[PBEsol] hexagonal Ge3As4 (P63/m, #176): average volume per atom = 26.3 Å3/atom
[MACE-MPA-0 (machine-learned potential)] Ge2Sb2Se2Te3 (Cm): average volume per atom = 30.6 Å3/atom
[PBE] AuHgPb8 (C222): average volume per atom = 31.2 Å3/atom
[rev-vdW-DF2] hexagonal tin carbide (SnC) (P-6m2, #187): average volume per atom = 14.7 Å3/atom
[MACE-MPA-0 (machine-learned potential)] rhombohedral strontium titanium oxide (SrTiO3) (R3m, #160): average volume per atom = 12.4 Å3/atom [observed: SrTiO3 (Pm-3m): volume = 11.85 Å³/atom (diffraction)]
[PBE] TiSiO4 (F-43m): average volume per atom = 20.9 Å3/atom
[PBEsol] NbNiSi (F-43m): average volume per atom = 14.7 Å3/atom
[PET-OMat-S (machine-learned potential)] thortveitite-type Mg2As2O7 (C2/m), -2% uniaxial strain along [100]: average volume per atom = 12.2 Å3/atom [observed: unstrained Mg2As2O7 (C2/m): volume = 11.77 Å³/atom (diffraction)]
[PET-OMAD-S (machine-learned potential)] tetragonal Li2Ca2AsSb (P4mm, #99): average volume per atom = 28.8 Å3/atom
[PBEsol] rock-salt VC (Fm-3m), at 6 GPa: average volume per atom = 8.6 Å3/atom [observed: VC (Fm-3m) at ambient pressure: volume = 9.14 Å³/atom (diffraction)]
[PET-OMAD-S (machine-learned potential)] Hf2Ti2C3N (R3m), +0.8% uniaxial strain along [1-100]: average volume per atom = 11.0 Å3/atom
[r2SCAN] cubic ordered Ba0.75Ca0.25Br2 (Pm-3m, #221): average volume per atom = 36.3 Å3/atom
[PET-MAD-S 1.6 (machine-learned potential)] tetragonal barium calcium titanium oxide (BaCaTi2O6) (P4/mmm, #123), at 3 GPa: average volume per atom = 11.9 Å3/atom
[PBE] Au (Im-3m): average volume per atom = 18.2 Å3/atom [observed: Au (Fm-3m): volume = 16.88 Å³/atom (293 K, diffraction)]
[PBE] Pt3Cd3In2 (Pmm2), -0.5% uniaxial strain along [010]: average volume per atom = 18.9 Å3/atom
[r2SCAN] monoclinic intermetallic RuIr5 (C2/m, #12): average volume per atom = 14.1 Å3/atom
[LDA] rhombohedral LaAlO3 (R-3c, #167): average volume per atom = 10.6 Å3/atom [observed: volume = 11.05 Å³/atom (diffraction)]
[PBE+D3(BJ)] trigonal cadmium mercury zinc telluride (CdHgZnTe3) (P3m1, #156): average volume per atom = 33.5 Å3/atom
[PBEsol] tetragonal thallium copper titanium nitride (TlCuTiN2) (P-4m2, #115): average volume per atom = 16.0 Å3/atom
[PBEsol] cubic zinc gallium nitride (Zn3GaN) (Pm-3m, #221): average volume per atom = 14.0 Å3/atom
[MACE-MPA-0 (machine-learned potential)] trigonal chromium tungsten molybdenum nitride (Cr2WMoN4) (P3m1, #156), P3m1 order with 4% unlike pairs: average volume per atom = 9.2 Å3/atom
[PBEsol] cubic barium lead titanium oxide (BaPbTi2O6) (Fm-3m, #225), at 8 GPa: average volume per atom = 11.8 Å3/atom
[PBEsol] orthorhombic intermetallic TiW (Cmmm, #65), -1% biaxial strain in the (001) plane: average volume per atom = 15.5 Å3/atom
[PBEsol] monoclinic scandium lutetium tantalum oxide (ScLuTa2O8) (P2, #3): average volume per atom = 12.0 Å3/atom